Computed values

Formula  Space group  Case  Functional  Result  experimental value
Rb2ICl  No. 123  -  PBEsol0  calculated electronic band gap 5.87 eV  -
TaVC2  No. 156  at the lattice parameters of TaSiC2  GGA-PBEsol  basal-plane ρλ 13.22 10⁻¹⁶ Ω m²; product of resistivity and electron mean free path along the c direction 4.988 10⁻¹⁶ Ω m²  -
Ca3NSb  No. 221  uniaxial strain ε = +2.4% along [001]  MACE-MPA-0 (machine-learned potential)  energy difference ΔE with respect to the unstrained lattice 3.802 meV atom⁻¹; applied uniaxial stress (σ > 0 for tension) 2.153 GPa  -
delafossite AgInO2  R-3m  at 5 GPa  HSE06@PBE  calculated electronic band gap 1.60 eV  AgInO2 (R-3m) at ambient pressure: optical gap 1.9 eV (optical onset)
aluminum arsenide  -  external pressure of 1 GPa  GGA-PBEsol  orientation-averaged phonon thermal conductivity at 300 K 74.33 W/mK; directionally averaged lattice thermal conductivity at 300 K without isotope scattering 74.33 W/mK  AlAs (sphalerite, F-43m) at ambient pressure: thermal conductivity 84 W/(m K) (300 K)
platinum  -  external pressure of 3 GPa  LDA  electronic DOS in a window of about ±0.2 eV centered on the Fermi energy 1.771 states/eV per atom; mean Fermi speed 4.412 10⁵ m/s; isotropically averaged Drude plasma energy 8.993 eV; directionally averaged resistivity–mean free path product 3.412 10⁻¹⁶ Ω m²  Pt (fcc, Fm-3m) at ambient pressure: plasma energy 5.15 eV (optical)
InAlP2  No. 115  uniaxial strain ε = +0.8% along [110]  GGA-PBE  average volume per atom 23.5 A^3/atom  -
HfMg2B6  No. 166  -  GGA-PBEsol  density ρ 5.612 g/cm³; avg. NN distance rNN 2.004 angstrom; a-axis length 5.360 angstrom; unit cell dimension c 10.42 angstrom; average distance from Mg to its 12 nearest neighbors 2.494 angstrom; average distance from Hf to its 12 nearest neighbors 2.487 angstrom  -
NiAs-type IrSn  -  under biaxial strain of +1.6% in the (0001) plane, other dimensions fixed  GGA-PBEsol  avg. NN distance rNN 2.722 angstrom; shortest center-to-vertex distance in the Ir coordination polyhedron 2.722 angstrom; longest Ir–neighbour distance in the first coordination sphere 2.798 angstrom  -
Al4P3As  R3m  -  GGA-PBEsol  hole effective mass (harmonic mean over directions) 0.334 m_0; Hill-averaged shear modulus GH 44.12 GPa; Young's modulus (Voigt–Reuss–Hill average) 112.4 GPa; C11 150.6 GPa; C12 53.86 GPa  -
tin tetrabromide  No. 139  -  MACE-MPA-0+D3(BJ) (machine-learned potential)  average volume per atom 31.6 A^3/atom  SnBr4 (P21/c): volume 38.96 Å³/atom (diffraction)
L12 Pt3Sn  -  under biaxial strain of +2% in the (001) plane, other dimensions fixed  r²SCAN  electronic DOS in a window of about ±0.2 eV centered on the Fermi energy 0.278 states/eV per atom; mean Fermi speed 3.200 10⁵ m/s; isotropically averaged Drude plasma energy 2.216 eV; ab-plane unscreened plasma frequency 2.113 eV; c-axis Drude plasma frequency 2.411 eV; directionally averaged resistivity–mean free path product 35.92 10⁻¹⁶ Ω m²  -